First-principles data

With DFT-r2SCAN, we obtain for TiGeO4 (Cmmm) a calculated min. direct gap of 1.71 eV.
With DFT-HSE06, we obtain for SrY2O4 (Pnma) a calculated min. direct gap of 5.31 eV and a calculated band gap in the presence of spin-orbit coupling of 5.31 eV. Experimentally, it has a band gap of 6.1 eV (vacuum-ultraviolet reflectance).
With DFT-HSE06, we obtain for InAg2BS4 (I-4) a calculated min. direct gap of 2.41 eV, a calculated band gap in the presence of spin-orbit coupling of 2.15 eV, a mass density of 4.80 g/cm^3 and a decomposition energy (negative if stable) of 32 meV atom⁻¹.
Calculations on ilmenite-type lithium metaarsenate (R-3) with DFT-HSE06 yield a calculated min. direct gap of 6.23 eV, a calculated band gap in the presence of spin-orbit coupling of 6.01 eV, a mass density of 4.53 g/cm^3 and a decomposition energy (negative if stable) of -23 meV atom⁻¹. Experiment gives LiAsO3 (C2/c) a density of 3.66 g/cm³ (single crystal, pycnometry).